Néel temperature, by material and method

CoSb2O3Br2 (P-1). Calculations give 5.6 K with r2SCAN+U+rVV10. Measurements give 9 K (roughly).

NiSO4 (Cmcm). Calculations give 26 K with r2SCAN+U and 26 K with r2SCAN+U fit to orders, Monte Carlo. Experiment gives 37 K (CrVO4 type).

trirutile LiFe2F6 (P42nm). Calculations give 197 K with r2SCAN linear response, Monte Carlo, 97 K with r2SCAN+U and 97 K with r2SCAN+U fit to orders, Monte Carlo. In the lab it is 105 K (by neutron diffraction, on a powder).

CuF2·2H2O (C2/m). Calculations give 15 K with r2SCAN+U+rVV10. In the lab it is 10.9 K, 11 K (NMR and specific heat) and 10.92 K (fluorine NMR).

wolframite-type NiMoO4 (P2/c). Calculations give 39 K with r2SCAN+U. In the lab it is 60 K.

Ca2FeO3Cl (P4/nmm). Calculations give 410 K with r2SCAN. Measurements give 360 K (roughly, by Mössbauer spectroscopy, on a powder).

CoVO3 (P-1). Calculations give 110 K with r2SCAN+U. In the lab it is 142 K (triclinic distorted ilmenite).

melilite-type Ba2CuGe2O7. Calculations give 6.3 K with r2SCAN. In the lab it is 3.2 K.

szomolnokite (FeSO4·H2O). Calculations give 21 K with r2SCAN+U. Experiment gives 29.6 K (szomolnokite, magnetic order-disorder transition, Mössbauer spectroscopy).

zinc-blende MnSe. Calculations give 94 K with r2SCAN. Measurements give 110 K (zincblende).

MnSiN2 (Pna21). Calculations give 529 K with r2SCAN. In the lab it is 490 K and 443 K (by magnetic susceptibility, on a polycrystal).

thortveitite-type Mn2P2O7. Calculations give 12 K with r2SCAN+U. In the lab it is 13 K.